With DFT (r2SCAN), we obtain for antimony substituting for platinum (SbPt) in Pt$_{2}$B [P6$_{3}$/mmc] (1 in every 16 substituted) a lattice constant a of 3.018 Å, a length of lattice vector c of 10.08 Å, an avg. dopant–NN distance (3 neighbors) of 2.646 Å and an atomic volume change ΔΩ/Ω$_{0}$ of 3.602 %. Calculations on TiFe$_{4}$Si$_{3}$ [P4/mmm] with DFT (r2SCAN) yield a lattice constant a of 3.924 Å and a length of lattice vector c of 5.552 Å. Calculations on Sn$_{8}$Cu$_{5}$Au$_{3}$ [P$\bar{3}$m1] with DFT (r2SCAN) yield a lattice constant a of 4.226 Å and a length of lattice vector c of 20.82 Å. Calculations on tungsten substituting for niobium (WNb) in InPt$_{6}$Nb [P4/mmm] (1 in every 4 substituted) with DFT (r2SCAN) yield a lattice constant a of 3.990 Å, a length of lattice vector c of 7.990 Å, an avg. dopant–NN distance (12 neighbors) of 2.763 Å and an atomic volume change ΔΩ/Ω$_{0}$ of -0.230 %. Calculations on AlTa$_{2}$ [I4$_{1}$/amd] with DFT (r2SCAN) yield a lattice constant a of 3.972 Å, a length of lattice vector c of 26.04 Å, a mass per unit volume of 12.58 g/cm^3, a mean nearest-neighbour distance of 2.809 Å and a minimum atomic pair distance r$_{min}$ of 2.809 Å. Experiment gives AlTa2 (P42/mnm) a density of 12.774 g/cm³ (X-ray). With DFT (PBEsol), we obtain for a (11-20) film of MoRuGe (about 8 Å thick (on the ordered crystal's own axes)) a lattice constant a of 2.790 Å, a b-axis lattice constant of 7.295 Å, a mean nearest-neighbour distance of 2.498 Å and a distance between the outermost atomic planes of 6.774 Å. Calculations on cubic perovskite SrFeO3 [Pm-3m] with DFT (r2SCAN) yield a lattice constant a of 3.829 Å, a mass per unit volume of 5.665 g/cm^3, a mean nearest-neighbour distance of 2.073 Å and an average nearest-neighbor distance around Fe (CN = 6) of 1.914 Å. As measured, it has a = 3.87 Å (perovskite) and a density of 5.488 g/cm³ (perovskite, from unit-cell volume). Calculations on Ga$_{2}$Co$_{3}$Fe$_{3}$ [Pmmm] with DFT (r2SCAN) yield a lattice constant a of 3.954 Å, a b-axis lattice constant of 3.998 Å and a length of lattice vector c of 5.945 Å. With r²SCAN+rVV10, we obtain for Sb substituting for Sn (site 2 of 3) in Sn3PtS3Se5 [P3m1] (1 in 9) a lattice constant a of 3.739 Å, a length of lattice vector c of 23.70 Å, an avg. dopant–NN distance (6 neighbors) of 2.697 Å and an atomic volume change ΔΩ/Ω$_{0}$ of 0.423 %. With r²SCAN+rVV10, we obtain for iron substituting for osmium (FeOs) in OsBr$_{4}$ [Cmmm] (1 in every 6 substituted) a lattice constant a of 8.350 Å, a b-axis lattice constant of 8.872 Å, a length of lattice vector c of 3.752 Å, an avg. dopant–NN distance (6 neighbors) of 2.528 Å and an atomic volume change ΔΩ/Ω$_{0}$ of 0.118 %. Calculations on MoNa$_{3}$Cl$_{6}$ [P$\bar{3}$1c] with DFT (r2SCAN) yield a lattice constant a of 6.848 Å and a length of lattice vector c of 12.28 Å. As measured, MoNa3Cl6 (P-31c) has a = 6.871, c = 12.253 Å (293 K, diffraction). With DFT (r2SCAN), we obtain for ScLiNa$_{2}$Cl$_{6}$ [R3] a lattice constant a of 6.718 Å and a length of lattice vector c of 17.67 Å. Calculations on ZrGe2Si3N8 [Imm2] with DFT (r2SCAN) yield a lattice constant a of 5.744 Å, a b-axis lattice constant of 5.823 Å and a length of lattice vector c of 8.182 Å. With DFT (PBEsol), we obtain for BaAg2SnS3Te [P1] a lattice constant a of 6.379 Å, a b-axis lattice constant of 6.386 Å, a length of lattice vector c of 6.695 Å, a mass per unit volume of 5.482 g/cm^3, a mean nearest-neighbour distance of 2.554 Å and an average nearest-neighbor distance around S (CN = 2) of 2.445 Å. With DFT (r2SCAN), we obtain for Ga substituting for Si (next to 5 Si, 1 V and 4 W) in VWSi4 [P4/mmm] (1 in 16) a lattice constant a of 3.173 Å, a length of lattice vector c of 7.822 Å, an avg. dopant–NN distance (10 neighbors) of 2.633 Å and an atomic volume change ΔΩ/Ω$_{0}$ of 0.938 %. Calculations on B substituting for O in La3GaO [Pm-3m] (1 in 8) with DFT (r2SCAN) yield a lattice constant a of 5.051 Å, an avg. dopant–NN distance (6 neighbors) of 2.556 Å and an atomic volume change ΔΩ/Ω$_{0}$ of 2.530 %.